With r2SCAN+SOC, we obtain for Zr3S5Se [R3, #146] a computed band gap of 1.06 eV. Calculations on zincblende CdTe [F-43m, #216] ((111)-plane biaxial strain: +2%) with HSE06 hybrid DFT yield a computed band gap of 1.33 eV. Experiment gives unstrained CdTe (F-43m) a band gap of 1.44 eV (298 K). With DFT (PBEsol), we obtain for SnGe [P4/nmm, #129] a computed band gap of 0.00 eV. With LDA (VWN), we obtain for HfAgNiCu [Pmmm, #47] a computed band gap of 0.00 eV. With DFT (PBEsol), we obtain for ZnS [P3m1] (+2% biaxial strain in the (11-20) plane) a computed band gap of 1.86 eV. As measured, unstrained ZnS (phase not stated) has a band gap of 3.8 eV (direct). Calculations on La2RuP [Amm2] with HSE06 hybrid DFT yield a computed band gap of 0.00 eV. With DD-r2SCANH, we obtain for MgAs2O6 [P-31m, #162] (under uniaxial strain of -1.6% in the [11-20] direction) a computed band gap of 7.26 eV. Calculations on BaSrSnS4 [Ama2, #40] with HISS yield a computed band gap of 4.23 eV. Calculations on HfZr2TiN4 [P-6m2, #187] with PBEsol+DMFT yield a computed band gap of 0.00 eV. Calculations on Zn6S3Se2Te [P3m1, #156] (+1.5% (0001) biaxial strain, out-of-plane dimension fixed) with DFT (PBEsol) yield a computed band gap of 0.28 eV. With evGW0@r2SCAN, we obtain for Hf3N4 [R-3m, #166] a computed band gap of 1.69 eV. Experimentally, Hf3N4 (cubic Th3P4 type, I-43d) has a band gap of 1.8 eV (nearly direct; spectroscopy combined with theory, soft X-ray spectroscopy). Calculations on CaNi4O8 [R-3m, #166] with HSE06 hybrid DFT yield a computed band gap of 1.47 eV. Calculations on Si4Ge3C [P-43m, #215] with DFT-LDA yield a computed band gap of 0.00 eV. Calculations on BaSrBi2O2Se3 [Cm] with DD-r2SCANH yield a computed band gap of 2.14 eV. Calculations on Au3Ga [Pm-3m, #221] with r2SCAN meta-GGA yield a computed band gap of 0.00 eV. Calculations on Mg2CdZnTe4 [P-4m2, #115] (under 6 GPa pressure) with HSE06 hybrid DFT yield a computed band gap of 2.81 eV. With HSEsol+SOC, we obtain for AgPtCu4 [F-43m, #216] a computed band gap of 0.00 eV. Calculations on Fe3Pt3Sb2As [P-6, #174] with HSE06 hybrid DFT yield a computed band gap of 0.00 eV. With revPBE0, we obtain for SrB2Se4 [Cccm] (on the lattice of SrB2S4) a computed band gap of 3.04 eV. Calculations on CsRbH2S2 [Pm, #6] with HSE06 hybrid DFT yield a computed band gap of 4.14 eV. With SOGGA, we obtain for LaRuIrGa2 [I-4m2, #119] a computed band gap of 0.00 eV. With HSE06 hybrid DFT, we obtain for ZnSiN2 [I-42d, #122] ((110)-plane biaxial strain: +1%) a computed band gap of 4.59 eV. With HSE06 hybrid DFT, we obtain for Cs2TeSOF4 [Cm] a computed band gap of 3.48 eV. Calculations on wurtzite MgSe [P6_3mc, #186] (-4.5% (10-10) biaxial strain, out-of-plane dimension fixed) with HSE06 hybrid DFT yield a computed band gap of 3.93 eV. Experimentally, unstrained MgSe (zincblende, F-43m) has a band gap of 4.0 eV. With HSE12s, we obtain for Ag2ZnGeTe4 [I-42m, #121] (remark: doubtful) a computed band gap of 0.46 eV. With DFT-LDA, we obtain for In2Al2P3As [P3m1, #156] (at the lattice parameters of Ga2Al2P3As) a computed band gap of 0.82 eV. Calculations on InGaAl2P4 [Amm2, #38] with HSE06 hybrid DFT yield a computed band gap of 2.16 eV. With HSE06 hybrid DFT, we obtain for Sr2Li2SSeF2 [P4mm] a computed band gap of 4.32 eV. With HSE06 hybrid DFT, we obtain for Li2CdSnSe4 [I-42m, #121] a computed band gap of 2.19 eV. Experimentally, Li2CdSnSe4 (Pna21) has a band gap of 2.2 eV (powder, diffuse reflectance). Calculations on GaAl3NAs3 [R3m, #160] with HLE17 yield a computed band gap of 0.00 eV. Calculations on InGa3Sb3As [Pmm2, #25] (under uniaxial strain of +0.75% in the [100] direction) with r2SCAN meta-GGA yield a computed band gap of 0.00 eV. With B3LYP, we obtain for SrB2O4 [Cccm] (on the lattice of CaB2O4) a computed band gap of 7.74 eV.